DFT results

| compound | symmetry | system | method | remark | result | experiment |
|---|---|---|---|---|---|---|
| Lu$_6$Se$_5$ | C2/m | +1.6% biaxial strain in the (001) plane | HSE06 | - | calculated band gap 0.00 eV | - |
| TaRuCo | P6$_3$/mmc | - | PET-OMat-S (machine-learned potential) | - | bulk modulus 242 GPa | - |
| Zr$_3$PdNi$_3$As$_4$ | Pm | - | PBEsol | - | density of states within about 0.4 eV of the Fermi level 0.390 states/eV per atom | - |
| CaHfS$_3$ | R-3 | - | r²SCAN | - | onset of strong absorption (10 per μm) 2.918 eV; reflectance at 589 nm 22.21 %; refractive index at 589 nm 2.783; extinction coefficient at 589 nm 0.000; refractive index at 193 nm 2.366; extinction coefficient at 193 nm 1.487 | - |
| L12 VPd$_3$ | - | spins tetrahedral | PBEsol | - | mean distance to the nearest neighbour 2.713 Å | - |
| C$_2$H$_3$As | Cmc2$_1$ | - | vdW-DF2 | - | mean electron effective mass 1.49 electron masses | - |
| MoCo$_3$ | P-6m2 | - | rVV10 | - | volume 12.4 Å³ per atom | MoCo3 (P63/mmc): volume = 11.69 Å³/atom (diffraction) |
| Ir$_3$Te$_4$ | R-3m | +0.8% biaxial strain in the (11-20) plane | r²SCAN | - | volume 24.1 Å³ per atom | - |
| stannite Cu2ZnGeS4 | I-42m | +3% shear strain between [001] and [100] | PBEsol+D3(BJ) | - | energy relative to the unstrained cell 2.465 meV/atom; shear stress 1.480 GPa | - |
| wurtzite GaP | P63mc | at 2 GPa | LDA | - | hole mass (harmonic mean over directions) 0.262 m_e | GaP (zincblende, F-43m) at ambient pressure: hole mass = 0.5 m_e (300 K) |
| SnBi$_2$ZrO$_6$ | R3 | - | r²SCAN | - | hole mass (harmonic mean over directions) 0.783 m_e | - |
| BaNiC$_2$O$_6$ | R-3m | - | MACE-MPA-0 (machine-learned potential) | not the ground state | elastic constant C44 18.69 GPa; Poisson's ratio (Hill average) 0.311; longitudinal speed of sound in a polycrystal 5.345 km/s; transverse speed of sound in a polycrystal 2.799 km/s; elastic Debye temperature 400.7 K | - |
| Sc$_3$InO | Pm-3m | - | SevenNet-0 (machine-learned potential) | - | volume 17.6 Å³ per atom | - |
| SrMn$_2$O$_8$ | P-3m1 | - | PET-OMat-S+D3(BJ) (machine-learned potential) | - | elastic constant C11 49.89 GPa; elastic constant C12 18.09 GPa; elastic constant C13 14.29 GPa; elastic constant C33 21.16 GPa; elastic constant C44 -1.04 GPa | - |
| Ti$_3$MoC$_4$ | I4/mmm | - | rVV10 | doubtful: it includes the strain energy of another functional's geometry | formation energy -0.67 eV per atom | - |
| CoNi$_3$GeSi$_3$ | Pm | on the lattice of CoPt3GeSi3 | r²SCAN | - | mean distance to the nearest neighbour 2.368 Å; mean distance from the Ni site to its 10 nearest neighbours 2.649 Å | - |
| Mg$_3$La$_3$Pt$_2$Pd | P-62m | -0.5% biaxial strain in the (0001) plane | MS1 | - | density of states within about 0.2 eV of the Fermi level 0.708 states/eV per atom; energy relative to the unstrained cell 0.309 meV/atom; mean in-plane stress, positive in tension -0.403 GPa | - |
| B2 FeSi | - | +1.5% biaxial strain in the (111) plane | PBEsol | - | energy relative to the unstrained cell 5.536 meV/atom; mean in-plane stress, positive in tension 5.824 GPa | - |
| SrHfS$_3$ | I4/mcm | - | MS0 | - | hole mass (harmonic mean over directions) 0.356 m_e | - |
| Mn4Fe2GeSi | P-4m2 | -1.2% biaxial strain in the (001) plane | PBEsol+DMFT | - | largest lasting moment of a d shell in the paramagnet 2.422 μB; largest instantaneous moment of a d shell 2.834 μB | - |
| Li$_3$La$_3$Pd$_2$PtSi$_3$ | Imm2 | - | r²SCAN | doubtful | hole mass (harmonic mean over directions) 0.216 m_e | - |
| PbSn$_2$ZnTe$_4$ | P4mm | - | MS-B86bl | - | calculated band gap 0.00 eV | - |
| RbTaCl$_6$ | R-3m | - | LDA | doubtful: the result may owe much to the strain of another method's geometry | calculated smallest direct gap 2.736 eV | - |
| MgMoN$_2$ | P6$_3$/mmc | - | PBEsol | - | volume 9.6 Å³ per atom | volume = 9.68 Å³/atom (298 K, diffraction) |
| PtLi8 | I4/mmm | - | r²SCAN | - | formation energy -0.19 eV per atom | - |
| GeSnO$_4$ | C2 | at 2.5 GPa | GLLB-SC | - | calculated smallest direct gap 3.714 eV | - |
| IrCo$_2$Cu$_2$Al$_5$ | C2/m | - | r²SCAN | - | density of states within about 0.2 eV of the Fermi level 0.457 states/eV per atom | - |
| MgCo$_2$AsP | Fmm2 | I4mm order | r²SCAN | - | volume 13.6 Å³ per atom | - |
| SiGe3 | P-4m2 | - | LDA | - | volume 21.6 Å³ per atom | - |
| NbCu3Al | Cmcm | -0.75% uniaxial strain along [001] | r²SCAN | - | lattice constant a 4.144 Å; lattice constant b 15.70 Å; lattice constant c 4.128 Å; density 7.679 g/cm³; mean distance to the nearest neighbour 2.559 Å; shortest distance from Nb to its first shell of neighbours 2.627 Å | - |
| HgF | I4/mmm | - | HSE06+D3(BJ) | doubtful: it includes the strain energy of another functional's geometry | formation energy -1.24 eV per atom | formation enthalpy = -485 kJ/mol for Hg2F2 (298 K) |
| Y$_3$PSb$_2$ | P-3m1 | - | PBEsol | - | formation energy -1.34 eV per atom | - |